According to HSE06, Cs₂K₂HfS₄ (C222) has an atomic volume of 46.2 Å³/atom.

According to PET-MAD-S 1.6 (machine-learned potential), V₃Zn₂ (I4/mmm) (+0.5% axial strain in the [110] direction) has an atomic volume of 13.3 Å³/atom.

According to r2SCAN+rVV10, Ru₂O₂BrCl₃ (C2) has an atomic volume of 18.8 Å³/atom.

According to HSE06+D3, CO₂ (carbon dioxide) (P4₂/mnm) (2 GPa) has an atomic volume of 12.8 Å³/atom. Measurements on CO2 (Pa-3) at ambient pressure find a volume of 14.82 Å³/atom (150 K, diffraction).

At the HSE06 level, CuFeBr2I2 (P1) shows an atomic volume of 36.9 Å³/atom.

According to PBEsol, In₄HgSe₃ (P2/c) has an atomic volume of 25.1 Å³/atom.

According to LDA, Mg₄Pt₂PdAg (R3̄m) has an atomic volume of 15.4 Å³/atom.

According to PBEsol, SrPtPb (P2₁3) (+3% (001) biaxial strain) has an atomic volume of 30.2 Å³/atom.

At the r2SCAN level, Zn₂AlBiO₆ (R3) shows an atomic volume of 10.7 Å³/atom.

At the r2SCAN level, Zr₂Ta₃NbN₂ (P4mm) (+0.8% (001) biaxial strain) shows an atomic volume of 15.5 Å³/atom.

At the PBEsol level, Pd₃RuTe₆ (Cm) shows an atomic volume of 23.0 Å³/atom.

At the r2SCAN+D3(BJ) level, Ti3S4SeTe (P3m1) shows an atomic volume of 20.7 Å³/atom.

At the PET-OMat-S (machine-learned potential) level, CePdAs₂ (P4/nmm) shows an atomic volume of 20.2 Å³/atom.

According to AM05, La₂BiAs (P4/mmm) has an atomic volume of 32.1 Å³/atom.

According to optB88-vdW, COS (carbon oxysulfide) (R3m) has an atomic volume of 20.3 Å³/atom.

According to PBEsol, Sc6Co3AsP2 (C2) (at 7.5 GPa) has an atomic volume of 15.4 Å³/atom.

According to HSE06, Hf₄TiVN₄ (Cm) has an atomic volume of 12.7 Å³/atom.

According to OFR2, NiCu₅ (R32) has an atomic volume of 11.1 Å³/atom.

According to PBEsol+D3(BJ), NbPt₃ (Pm3̄m) has an atomic volume of 15.0 Å³/atom. Experimentally, NbPt3 (P21/m) has a volume of 15.35 Å³/atom (diffraction).

According to SOGGA, mitrofanovite Pt₃Te₄ (2 GPa) has an atomic volume of 22.1 Å³/atom. Experimentally, Pt3Te4 (R-3m) at ambient pressure has a volume of 23.21 Å³/atom (diffraction).

According to r2SCAN+D3(BJ), TiSeS₄ (P2/m) has an atomic volume of 20.2 Å³/atom.

At the PBEsol level, Mn₂Co₄SiGe (P4/mmm) (+1% (001) biaxial strain) shows an atomic volume of 11.1 Å³/atom.

According to PBEsol, KCrSe₂ (R3̄m) has an atomic volume of 22.7 Å³/atom.

According to PET-OMat-S (machine-learned potential), RhNi₅Cu₄ (P4/mmm) has an atomic volume of 11.5 Å³/atom.

At the LDA level, InGa₅Sb₃As₃ (Pmm2) shows an atomic volume of 25.7 Å³/atom.

According to r2SCAN, CaTl₂MoWO₈ (R3m) has an atomic volume of 17.1 Å³/atom.

At the HSE06+D3 level, C5H5ClIN (P21/m) (-2.25% uniaxial strain along [001]) shows an atomic volume of 14.4 Å³/atom. When unstrained C5H5ClIN (P21/m) is measured, the volume is 14.63 Å³/atom (295 K, diffraction).

At the MACE-MPA-0 (machine-learned potential) level, ScCu₄As₂ (P4₂/mnm) shows an atomic volume of 14.9 Å³/atom.

At the rVV10 level, C₄H₁₀S (P1) (remark: doubtful) shows an atomic volume of 9.0 Å³/atom.

According to MACE-MPA-0+D3(BJ) (machine-learned potential), TiGeO₄ (I4̄) (-0.75% (001) biaxial strain) has an atomic volume of 19.3 Å³/atom.

According to PET-OMat-S (machine-learned potential), RhIn₂ (Fmmm) has an atomic volume of 21.9 Å³/atom.

According to r2SCAN, CsSbTe2 (R3m) has an atomic volume of 39.9 Å³/atom.